Relaxed structures from a DFT study of interstitial P in BN (P63/mmc)

They can include metastable forms and reference structures, such as a clean host or a free molecule. Learned potentials proposed many of the starting structures, and made any amorphous part.

A periodic cell (B48N48P, charge +3), relaxed in r2SCAN+rVV10 with forces of up to 0.46 eV/Å left:
97
Lattice="3.7508 -6.4965 6.5286 -7.5016 0 6.5286 -5.001 -8.662 0" pbc="T T T"
P -5 -7.19 0.79
B -1.23 -5.031 1.68
N -1.251 -3.595 1.683
B -2.49 -2.877 1.74
B 0.005 -2.894 1.664
B -3.747 -9.422 1.822
B -2.45 -7.179 1.845
N -2.495 -5.755 1.803
N -3.751 -3.599 1.795
N -2.496 -1.423 1.768
N 0.001 -1.436 1.774
B -1.25 -0.76 1.847
B -3.707 -5.01 1.885
N -6.2 -7.894 1.969
N -3.803 -7.894 1.966
N -5.004 -5.822 1.99
B -5.002 -7.213 2.825
N -5 -7.224 4.386
B -3.748 -12.285 4.803
N -2.495 -11.564 4.784
N -3.751 -9.392 4.842
B -6.297 -7.976 4.781
B -3.702 -7.976 4.778
N -7.501 -7.229 4.844
B -5.001 -5.726 4.786
N 1.256 -5.065 4.773
N -4.997 -11.559 4.888
B -7.514 -10.12 4.94
B -5 -10.128 4.875
B -2.487 -10.125 4.861
N -8.754 -9.391 4.913
N -6.251 -9.389 4.872
N -1.249 -9.398 4.897
B -8.768 -7.955 4.869
B -1.235 -7.958 4.909
N -2.501 -7.229 4.862
N 0.001 -7.228 4.897
B -7.515 -5.778 4.868
B -2.489 -5.778 4.898
B 0.005 -5.786 4.867
N -6.252 -5.062 4.856
N -3.751 -5.061 4.878
N -1.249 -5.063 4.915
B -6.257 -3.602 4.915
B -3.755 -3.602 4.95
B -1.249 -3.619 4.928
N -5.005 -2.892 4.935
B -5.008 -1.447 4.891
N -2.5 -2.896 4.961
N -4.999 -5.759 8.02
B -3.749 -5.035 8.046
N -6.258 -12.252 8.125
B -7.511 -11.527 8.099
N -7.507 -10.082 8.127
N -5.002 -10.087 8.142
B -6.254 -9.362 8.118
N -6.255 -7.921 8.084
N -3.748 -7.924 8.082
B -7.494 -7.196 8.147
B -5.001 -7.2 8.066
B -2.499 -7.199 8.107
N -7.503 -5.757 8.124
N -2.494 -5.758 8.06
B -6.245 -5.041 8.077
B -1.257 -5.029 8.134
N -6.253 -3.596 8.113
N -3.755 -3.589 8.063
B -5.003 -2.88 8.124
B -5.028 -11.519 8.186
N -10.01 -10.083 8.223
B -8.748 -9.37 8.198
B -3.76 -9.359 8.165
N -8.76 -7.921 8.243
N -1.245 -7.928 8.187
B -0.006 -7.204 8.241
N 0.009 -5.757 8.242
N -3.761 -12.248 8.313
N -2.5 -10.096 8.277
B -1.25 -9.362 8.266
B -3.801 -13.671 8.368
B -2.548 -11.502 8.394
N -8.752 -13.725 10.994
B -7.507 -14.447 11.166
B -8.75 -12.284 11.164
B -5.001 -5.787 11.154
N -6.259 -13.727 11.319
B -6.255 -12.282 11.338
N -7.506 -11.565 11.319
B -3.754 -7.947 11.341
N -5.002 -7.223 11.306
N -2.504 -7.221 11.32
N -5.004 -11.562 11.412
B -7.496 -10.119 11.401
B -5.003 -10.113 11.427
N -6.25 -9.395 11.435
N -3.753 -9.389 11.428
B -6.25 -7.951 11.396

A periodic cell (B48N48P, charge -3), relaxed in r2SCAN+rVV10 with forces of up to 0.44 eV/Å left:
97
Lattice="3.7508 -6.4965 6.5286 -7.5016 0 6.5286 -5.001 -8.662 0" pbc="T T T"
B -1.235 -0.714 1.593
N -3.745 -7.934 1.746
B -2.496 -7.216 1.651
N -4.986 -5.762 1.735
N -2.488 -5.767 1.663
B -3.737 -5.044 1.699
B -1.23 -5.038 1.679
N -3.737 -3.606 1.731
B -3.741 -9.39 1.802
B -5.004 -7.209 1.827
N -1.235 -3.595 1.753
B -2.492 -2.866 1.823
B 0.028 -2.868 1.801
N -6.24 -7.901 1.973
N -2.511 -1.451 1.971
N 0.044 -1.45 1.965
N -0.011 -7.195 4.64
B 0.001 -5.761 4.71
N 1.237 -5.032 4.651
B -3.742 -12.283 4.8
N -2.487 -11.544 4.824
N -1.235 -9.375 4.815
B -1.223 -7.92 4.788
B -6.26 -3.593 4.806
B -5.007 -1.421 4.815
N -4.993 -11.542 4.92
B -2.478 -10.103 4.88
N -8.74 -9.373 4.93
B -8.738 -7.931 4.921
N -2.491 -7.206 4.902
B -7.489 -5.769 4.909
B -2.495 -5.763 4.91
N -6.239 -5.047 4.908
N -1.255 -5.035 4.85
B -3.751 -3.593 4.936
B -1.245 -3.598 4.918
N -4.994 -2.876 4.866
B -7.491 -10.091 4.966
B -4.987 -10.101 4.964
N -6.236 -9.376 5.018
N -3.734 -9.377 4.963
B -6.237 -7.934 5.012
B -3.734 -7.933 4.977
N -7.486 -7.212 4.987
N -4.986 -7.212 5.006
B -4.995 -5.769 4.974
N -3.747 -5.041 4.953
N -2.495 -2.874 4.966
P 2.483 -7.196 6.147
N -6.236 -12.265 8.137
B -7.49 -11.542 8.099
N -7.492 -10.1 8.088
N -2.483 -10.1 8.148
B -8.74 -9.376 8.129
N -8.748 -7.933 8.119
N -3.737 -3.6 8.096
N -3.739 -12.255 8.249
B -4.988 -11.531 8.178
B -2.487 -11.536 8.217
N -9.985 -10.098 8.201
N -4.989 -10.094 8.173
B -6.242 -9.355 8.176
B -3.734 -9.357 8.2
B -1.236 -9.376 8.206
N -1.235 -7.937 8.216
B -7.479 -7.219 8.194
B -2.499 -7.224 8.225
N -7.489 -5.765 8.2
N -2.485 -5.769 8.188
B -6.219 -5.051 8.223
B -3.753 -5.054 8.186
B -1.234 -5.054 8.189
N -6.234 -3.599 8.201
B -4.987 -2.881 8.165
B -3.725 -13.702 8.35
N -6.256 -7.938 8.264
N -3.727 -7.94 8.269
B 0.019 -7.226 8.336
N -4.986 -5.755 8.267
N 0.019 -5.77 8.276
B -4.989 -7.212 8.755
N -4.986 -7.21 10.363
B -7.482 -14.427 11.232
N -8.717 -13.697 11.166
B -4.986 -10.105 11.221
N -6.235 -9.4 11.153
N -3.737 -9.399 11.177
B -6.158 -7.885 11.245
N -2.468 -7.198 11.187
B -8.734 -12.282 11.273
B -6.235 -12.265 11.337
N -4.983 -11.554 11.345
N -7.483 -11.544 11.302
B -7.469 -10.092 11.266
B -3.825 -7.882 11.266
B -4.989 -5.862 11.253
N -6.225 -13.704 11.357

A periodic cell (B100N100P, charge -3), relaxed in r2SCAN+rVV10 with forces of up to 0.10 eV/Å left:
201
Lattice="12.5026 0 0 6.2513 10.8276 0 0 0 13.0573" pbc="T T T"
N 3.75 0.721 1.612
N 6.255 0.722 1.616
B 2.489 1.436 1.645
B 5.003 1.441 1.591
B 7.517 1.436 1.647
N 2.499 2.886 1.623
N 5.002 2.888 1.59
N 7.505 2.886 1.619
B 3.749 3.611 1.597
B 6.255 3.61 1.595
B 8.757 3.608 1.637
B 13.75 3.609 1.643
N 3.752 5.055 1.624
N 6.252 5.055 1.62
N 8.753 5.053 1.609
N 11.254 5.056 1.618
N 13.753 5.054 1.617
B 5.002 5.789 1.649
B 7.504 5.778 1.634
B 10.003 5.774 1.602
B 12.503 5.775 1.608
B 15.003 5.778 1.642
N 10.006 7.216 1.607
N 12.502 7.217 1.614
B 11.253 7.939 1.599
N 11.255 9.383 1.602
B 10.002 10.103 1.625
B 12.506 10.104 1.632
B 17.506 10.105 1.582
N 1.247 0.72 1.748
N 10.002 2.896 1.722
N 12.505 2.895 1.726
B 11.254 3.61 1.682
N 7.51 7.214 1.711
N 14.998 7.214 1.722
B 8.755 7.94 1.666
B 13.753 7.939 1.677
N 8.761 9.381 1.705
N 13.747 9.38 1.717
N 8.758 0.719 1.752
B 10.02 1.445 1.823
B 12.487 1.444 1.823
N 5.002 7.224 1.752
B 6.262 7.953 1.815
B 16.245 7.954 1.821
B 7.497 10.091 1.813
B 15.011 10.091 1.819
N 11.254 0.753 1.971
N 6.283 9.367 1.966
N 16.227 9.368 1.97
B 3.745 0.724 4.897
B 6.247 0.724 4.893
B 8.749 0.723 4.95
N 2.497 1.446 4.92
N 4.996 1.445 4.881
N 7.495 1.446 4.909
B 2.496 2.887 4.907
B 4.996 2.889 4.884
B 7.496 2.888 4.896
B 9.997 2.885 4.926
B 12.498 2.885 4.935
N 3.747 3.61 4.888
N 6.245 3.61 4.88
N 8.745 3.611 4.895
N 11.247 3.61 4.913
N 13.75 3.61 4.906
B 3.748 5.055 4.9
B 6.246 5.055 4.893
B 8.746 5.054 4.882
B 11.247 5.052 4.883
B 13.75 5.053 4.892
N 4.997 5.774 4.909
N 7.496 5.776 4.884
N 9.997 5.776 4.868
N 12.498 5.775 4.875
N 14.999 5.774 4.897
B 4.996 7.222 4.946
B 7.494 7.223 4.911
B 9.996 7.221 4.872
B 12.499 7.22 4.876
B 15.002 7.221 4.921
N 8.748 7.943 4.891
N 11.248 7.943 4.864
N 13.748 7.941 4.896
B 8.743 9.389 4.915
B 11.248 9.387 4.877
B 13.752 9.387 4.913
N 9.998 10.108 4.889
N 12.498 10.108 4.885
B 1.243 0.723 4.957
B 11.247 0.719 4.977
N 9.995 1.446 4.966
N 12.499 1.446 4.971
N 6.246 7.941 4.953
N 16.249 7.939 4.957
B 6.242 9.389 4.968
B 16.253 9.387 4.967
N 7.497 10.109 4.96
N 14.997 10.109 4.956
N 17.498 10.108 4.992
N 3.75 0.721 8.107
N 6.251 0.721 8.105
B 2.489 1.437 8.126
B 5.001 1.44 8.115
B 7.512 1.437 8.127
N 2.499 2.888 8.104
N 5 2.887 8.115
N 7.501 2.888 8.108
N 10.001 2.894 8.087
N 12.501 2.894 8.081
B 3.747 3.611 8.112
B 6.253 3.611 8.115
B 8.756 3.608 8.1
B 11.251 3.608 8.093
B 13.747 3.608 8.094
N 3.75 5.054 8.1
N 6.251 5.054 8.103
N 8.752 5.054 8.088
N 11.252 5.056 8.087
N 13.751 5.054 8.082
B 5 5.788 8.121
B 7.502 5.78 8.095
B 10.002 5.776 8.094
B 12.501 5.775 8.09
B 15.001 5.78 8.09
N 5.001 7.22 8.146
N 7.506 7.216 8.082
N 10.004 7.217 8.088
N 12.499 7.217 8.08
N 14.997 7.216 8.072
B 8.75 7.941 8.092
B 11.252 7.94 8.091
B 13.753 7.941 8.082
N 8.756 9.381 8.084
N 11.252 9.383 8.086
N 13.748 9.381 8.074
B 9.998 10.102 8.098
B 12.506 10.102 8.093
N 1.248 0.721 8.151
N 8.752 0.721 8.153
N 11.252 0.738 8.249
B 10.02 1.437 8.177
B 12.482 1.436 8.174
B 6.254 7.961 8.172
B 16.25 7.961 8.168
N 6.264 9.377 8.249
N 16.239 9.376 8.247
B 7.484 10.093 8.175
B 15.019 10.093 8.171
B 17.502 10.106 8.74
N 17.503 10.106 10.34
N 9.98 1.453 11.14
N 12.521 1.453 11.141
N 6.247 7.918 11.141
N 16.254 7.919 11.138
N 7.518 10.12 11.143
N 14.984 10.119 11.138
B 11.251 0.626 11.221
B 1.254 0.726 11.186
B 8.744 0.726 11.184
B 4.999 7.212 11.184
B 6.167 9.432 11.224
B 16.335 9.432 11.219
B 3.75 0.724 11.338
B 6.25 0.724 11.338
N 2.512 1.452 11.298
N 7.487 1.452 11.298
B 2.5 2.888 11.335
B 7.498 2.888 11.338
B 9.998 2.865 11.259
B 12.503 2.865 11.256
N 8.746 3.61 11.332
N 11.251 3.607 11.309
N 13.755 3.61 11.327
B 3.75 5.052 11.333
B 6.248 5.052 11.338
B 13.756 5.051 11.345
N 4.999 5.76 11.295
N 7.498 5.772 11.333
N 15.003 5.772 11.324
B 7.479 7.229 11.261
B 15.023 7.229 11.253
N 8.747 7.943 11.313
N 13.754 7.942 11.305
B 8.731 9.398 11.261
B 11.251 9.39 11.35
B 13.77 9.398 11.257
N 10.002 10.11 11.333
N 12.499 10.11 11.33
N 4.999 1.447 11.377
B 4.999 2.888 11.377
N 3.751 3.608 11.373
N 6.247 3.608 11.377
B 11.251 5.043 11.356
B 8.746 5.051 11.352
N 9.999 5.774 11.37
N 12.502 5.774 11.365
B 9.992 7.224 11.358
B 12.51 7.224 11.354
N 11.25 7.942 11.368
P 17.495 10.109 12.664

A periodic cell (B48N48P, charge -3), relaxed in HSE06 with forces of up to 0.25 eV/Å left:
97
Lattice="3.7508 -6.4965 6.5286 -7.5016 0 6.5286 -5.001 -8.662 0" pbc="T T T"
B -1.236 -0.713 1.571
N -3.744 -7.933 1.733
B -2.495 -7.215 1.651
N -4.987 -5.76 1.725
N -2.487 -5.767 1.66
B -3.737 -5.044 1.694
B -1.229 -5.04 1.679
N -3.738 -3.607 1.721
N -1.234 -3.597 1.741
B -3.74 -9.389 1.789
B -5.003 -7.207 1.81
B -2.492 -2.87 1.809
B 0.028 -2.87 1.789
N -6.24 -7.898 1.937
N -2.513 -1.453 1.936
N 0.045 -1.451 1.93
N -0.011 -7.194 4.658
B 0 -5.76 4.717
N 1.236 -5.032 4.666
B -3.742 -12.283 4.801
N -2.487 -11.544 4.83
N -1.234 -9.375 4.823
B -1.222 -7.919 4.794
B -6.262 -3.594 4.811
B -5.007 -1.419 4.816
N -4.994 -11.541 4.915
B -2.477 -10.103 4.881
N -8.74 -9.372 4.924
B -8.737 -7.931 4.916
N -2.491 -7.206 4.902
B -7.488 -5.771 4.907
B -2.496 -5.763 4.91
N -6.24 -5.048 4.908
N -3.747 -5.04 4.949
N -1.257 -5.034 4.854
B -3.753 -3.592 4.933
B -1.245 -3.596 4.914
N -4.996 -2.875 4.869
B -7.492 -10.091 4.956
B -4.987 -10.1 4.954
N -6.236 -9.376 5.006
N -3.733 -9.377 4.956
B -6.235 -7.935 4.997
B -3.734 -7.932 4.968
N -7.484 -7.213 4.977
N -4.985 -7.211 4.995
B -4.995 -5.767 4.966
N -2.496 -2.874 4.958
P 2.493 -7.202 6.138
N -6.237 -12.265 8.143
B -7.49 -11.542 8.108
N -7.493 -10.1 8.099
B -8.74 -9.376 8.136
N -8.748 -7.934 8.127
N -3.736 -3.599 8.108
N -3.74 -12.253 8.242
B -4.989 -11.53 8.182
B -2.487 -11.535 8.216
N -9.985 -10.098 8.199
N -4.99 -10.093 8.182
N -2.483 -10.099 8.155
B -6.244 -9.356 8.19
B -3.735 -9.357 8.212
B -1.236 -9.377 8.207
N -1.236 -7.939 8.216
B -7.48 -7.22 8.205
B -2.499 -7.225 8.235
N -7.488 -5.765 8.205
N -2.485 -5.77 8.195
B -3.752 -5.053 8.199
B -1.235 -5.054 8.191
B -6.219 -5.049 8.233
N -6.232 -3.599 8.202
B -4.986 -2.88 8.17
B -3.727 -13.7 8.335
N -6.257 -7.94 8.278
N -3.726 -7.941 8.284
B 0.017 -7.227 8.324
N -4.985 -5.752 8.28
N 0.018 -5.77 8.265
B -4.99 -7.211 8.76
N -4.988 -7.211 10.364
B -7.481 -14.425 11.24
N -8.717 -13.698 11.183
B -4.987 -10.107 11.231
N -6.235 -9.4 11.174
N -3.739 -9.4 11.195
B -6.157 -7.884 11.242
N -2.469 -7.196 11.203
B -4.99 -5.864 11.248
B -8.733 -12.283 11.282
B -6.235 -12.265 11.345
N -7.482 -11.545 11.315
B -7.468 -10.093 11.277
B -3.825 -7.882 11.259
N -6.224 -13.704 11.362
N -4.983 -11.555 11.353

A periodic cell (B48N48P, charge -2, net moment 1 μB), relaxed in HSE06 with forces of up to 0.14 eV/Å left:
97
Lattice="3.7508 -6.4965 6.5286 -7.5016 0 6.5286 -5.001 -8.662 0" pbc="T T T"
N -3.743 -7.932 1.731
B -2.49 -7.214 1.65
N -4.987 -5.765 1.704
N -2.487 -5.768 1.651
B -3.736 -5.045 1.674
B -1.23 -5.045 1.675
N -3.735 -3.605 1.696
N -1.236 -3.599 1.734
B -3.736 -9.381 1.771
B -4.994 -7.206 1.795
B -2.49 -2.879 1.786
B 0.022 -2.878 1.772
B -1.237 -0.711 1.775
N -6.24 -7.909 1.93
N -2.504 -1.447 1.917
N 0.032 -1.445 1.909
N -0.017 -7.195 4.651
B -0.002 -5.758 4.712
N 1.236 -5.026 4.656
B -3.745 -12.274 4.8
N -2.488 -11.543 4.829
N -1.236 -9.373 4.823
B -1.231 -7.92 4.792
B -6.254 -3.6 4.806
B -4.998 -1.422 4.816
N -4.994 -11.538 4.915
B -2.478 -10.102 4.883
N -8.737 -9.372 4.922
B -8.737 -7.93 4.915
N -2.494 -7.206 4.901
B -7.489 -5.769 4.903
B -2.496 -5.763 4.907
N -6.239 -5.05 4.904
N -3.746 -5.041 4.947
N -1.255 -5.035 4.851
B -3.751 -3.594 4.932
B -1.244 -3.596 4.914
N -4.993 -2.876 4.866
B -7.491 -10.092 4.966
B -4.986 -10.098 4.967
N -6.237 -9.375 5.008
N -3.734 -9.376 4.959
B -6.237 -7.932 5.003
B -3.737 -7.932 4.969
N -7.486 -7.212 4.973
N -4.987 -7.211 4.995
B -4.993 -5.768 4.963
N -2.495 -2.874 4.957
P 2.502 -7.21 6.09
N -6.238 -12.265 8.143
B -7.492 -11.541 8.114
N -7.494 -10.099 8.109
B -8.741 -9.376 8.138
N -8.746 -7.934 8.136
N -3.74 -3.599 8.116
N -3.738 -12.259 8.226
B -4.99 -11.533 8.177
B -2.487 -11.537 8.203
N -9.991 -10.097 8.184
N -4.989 -10.096 8.188
N -2.483 -10.1 8.158
B -6.243 -9.362 8.203
B -3.735 -9.362 8.223
B -1.236 -9.377 8.197
N -1.234 -7.938 8.209
B -7.481 -7.219 8.216
B -2.497 -7.221 8.242
N -7.489 -5.766 8.208
N -2.487 -5.769 8.2
B -6.225 -5.049 8.237
B -3.751 -5.05 8.21
B -1.24 -5.05 8.192
N -6.238 -3.598 8.193
B -4.989 -2.879 8.164
B -3.736 -13.7 8.322
N -6.254 -7.94 8.299
N -3.726 -7.941 8.306
B 0.01 -7.218 8.31
N -4.988 -5.753 8.301
N 0.016 -5.769 8.265
B -4.99 -7.211 8.7
N -4.99 -7.207 10.458
B -7.48 -14.425 11.236
N -8.717 -13.692 11.175
B -4.987 -10.108 11.224
N -6.24 -9.403 11.164
N -3.734 -9.404 11.186
B -6.196 -7.907 11.237
N -2.463 -7.199 11.198
B -4.99 -5.816 11.236
B -8.733 -12.275 11.282
B -6.235 -12.265 11.342
N -4.984 -11.553 11.348
N -7.484 -11.544 11.315
B -7.475 -10.097 11.275
B -3.787 -7.906 11.251
N -6.227 -13.704 11.36

A periodic cell (B48N48P, charge -3), relaxed in DD-RSH-CAM:
97
Lattice="3.7508 -6.4965 6.5286 -7.5016 0 6.5286 -5.001 -8.662 0" pbc="T T T"
B -1.237 -0.713 1.56
N -3.745 -7.933 1.732
B -2.495 -7.215 1.664
N -4.987 -5.759 1.727
N -2.487 -5.767 1.673
B -3.737 -5.044 1.701
B -1.228 -5.04 1.692
N -3.739 -3.608 1.727
N -1.234 -3.597 1.743
B -3.741 -9.389 1.785
B -5.004 -7.206 1.803
B -2.493 -2.87 1.804
B 0.028 -2.869 1.788
N -6.24 -7.895 1.923
N -2.514 -1.454 1.923
N 0.045 -1.451 1.915
N -0.015 -7.192 4.66
B -0.002 -5.758 4.718
N 1.233 -5.03 4.665
B -3.744 -12.281 4.792
N -2.487 -11.544 4.819
N -1.234 -9.375 4.815
B -1.224 -7.919 4.787
N -1.259 -5.033 4.849
B -6.261 -3.595 4.804
B -5.006 -1.419 4.808
N -4.995 -11.539 4.898
B -7.492 -10.092 4.934
B -4.987 -10.099 4.93
B -2.477 -10.103 4.865
N -8.738 -9.371 4.906
N -3.734 -9.377 4.931
B -8.735 -7.931 4.898
B -3.736 -7.933 4.943
N -2.493 -7.206 4.888
B -7.488 -5.772 4.892
B -4.994 -5.767 4.944
B -2.497 -5.763 4.897
N -6.24 -5.05 4.893
N -3.747 -5.039 4.932
B -3.754 -3.592 4.917
B -1.246 -3.596 4.899
N -4.996 -2.875 4.857
N -2.497 -2.875 4.94
N -6.237 -9.377 4.979
B -6.233 -7.935 4.967
N -7.482 -7.215 4.95
N -4.986 -7.21 4.964
P 2.505 -7.209 6.129
B -7.49 -11.541 8.135
N -7.494 -10.1 8.126
N -3.735 -3.599 8.136
N -6.237 -12.265 8.162
N -3.741 -12.252 8.245
B -4.99 -11.529 8.196
B -2.488 -11.535 8.224
N -9.985 -10.098 8.21
N -4.991 -10.093 8.201
N -2.484 -10.099 8.178
B -8.741 -9.376 8.159
B -6.245 -9.356 8.211
B -3.735 -9.356 8.233
B -1.237 -9.377 8.222
N -8.748 -7.934 8.151
N -1.237 -7.94 8.231
B -7.479 -7.221 8.227
N -7.488 -5.766 8.223
N -2.485 -5.77 8.214
B -3.752 -5.053 8.222
B -1.235 -5.055 8.205
B -6.218 -5.049 8.25
N -6.231 -3.599 8.217
B -4.986 -2.88 8.188
B -3.726 -13.7 8.328
N -6.258 -7.94 8.294
N -3.725 -7.941 8.3
B -2.5 -7.226 8.253
B 0.017 -7.228 8.323
N -4.985 -5.75 8.297
N 0.019 -5.77 8.266
B -4.99 -7.21 8.775
N -4.989 -7.211 10.371
B -7.48 -14.424 11.24
N -8.715 -13.697 11.184
B -4.987 -10.109 11.234
N -6.235 -9.402 11.178
N -3.739 -9.404 11.197
B -6.161 -7.885 11.245
N -2.466 -7.195 11.202
B -4.991 -5.859 11.249
B -8.732 -12.283 11.281
B -6.234 -12.266 11.342
N -4.982 -11.557 11.35
N -7.482 -11.545 11.316
B -7.468 -10.094 11.277
B -3.82 -7.885 11.254
N -6.222 -13.703 11.356

A periodic cell (B48N48P, charge -2, net moment 1 μB), relaxed in DD-RSH-CAM with forces of up to 0.19 eV/Å left:
97
Lattice="3.7508 -6.4965 6.5286 -7.5016 0 6.5286 -5.001 -8.662 0" pbc="T T T"
N -3.743 -7.932 1.735
B -2.49 -7.214 1.662
N -4.986 -5.765 1.71
N -2.488 -5.768 1.664
B -3.736 -5.046 1.684
B -1.23 -5.045 1.687
N -3.734 -3.606 1.705
N -1.236 -3.599 1.741
B -3.737 -9.38 1.771
B -4.994 -7.206 1.793
B -2.489 -2.879 1.788
B 0.022 -2.877 1.775
B -1.237 -0.712 1.783
N -6.24 -7.909 1.922
N -2.503 -1.447 1.913
N 0.032 -1.444 1.904
N -0.018 -7.195 4.649
B -0.003 -5.758 4.712
N 1.235 -5.025 4.653
B -3.746 -12.274 4.793
N -2.488 -11.543 4.819
N -1.236 -9.373 4.814
B -1.232 -7.919 4.786
N -1.255 -5.034 4.848
B -6.255 -3.601 4.801
B -4.997 -1.422 4.81
N -4.995 -11.537 4.906
B -2.478 -10.102 4.871
N -8.736 -9.372 4.914
N -3.733 -9.376 4.945
B -8.737 -7.93 4.905
N -2.495 -7.206 4.893
B -7.488 -5.769 4.894
B -2.496 -5.763 4.901
N -6.238 -5.051 4.896
N -3.746 -5.041 4.939
B -3.751 -3.594 4.924
B -1.245 -3.596 4.907
N -4.994 -2.876 4.86
N -2.495 -2.874 4.95
B -7.49 -10.092 4.955
B -4.986 -10.097 4.954
N -6.236 -9.374 4.994
B -6.237 -7.932 4.986
B -3.737 -7.932 4.955
N -7.486 -7.212 4.959
N -4.987 -7.211 4.977
B -4.993 -5.768 4.951
P 2.502 -7.21 6.083
B -7.492 -11.541 8.127
N -7.495 -10.099 8.122
B -8.741 -9.376 8.15
N -8.747 -7.934 8.149
N -3.74 -3.598 8.13
N -6.239 -12.264 8.154
N -3.738 -12.259 8.231
B -4.99 -11.533 8.186
B -2.487 -11.538 8.212
N -9.991 -10.096 8.192
N -4.989 -10.096 8.196
N -2.481 -10.101 8.172
B -6.243 -9.363 8.212
B -3.734 -9.363 8.234
B -1.235 -9.377 8.21
N -1.233 -7.938 8.221
B -7.481 -7.219 8.226
N -7.489 -5.766 8.218
N -2.487 -5.769 8.211
B -6.225 -5.048 8.248
B -3.75 -5.049 8.222
B -1.24 -5.05 8.202
N -6.238 -3.597 8.205
B -4.989 -2.879 8.176
B -3.736 -13.7 8.32
N -6.256 -7.941 8.304
N -3.724 -7.942 8.313
B -2.496 -7.221 8.253
B 0.011 -7.218 8.313
N -4.988 -5.75 8.308
N 0.016 -5.769 8.27
B -4.99 -7.211 8.695
N -4.991 -7.207 10.46
B -7.48 -14.425 11.234
N -8.717 -13.691 11.171
B -4.987 -10.108 11.223
N -6.24 -9.404 11.161
N -3.733 -9.406 11.183
B -6.199 -7.909 11.232
B -3.783 -7.907 11.246
N -2.461 -7.199 11.194
B -4.99 -5.813 11.23
B -8.732 -12.275 11.276
B -6.235 -12.265 11.337
N -4.984 -11.553 11.343
N -7.483 -11.544 11.311
B -7.474 -10.097 11.27
N -6.227 -13.704 11.354
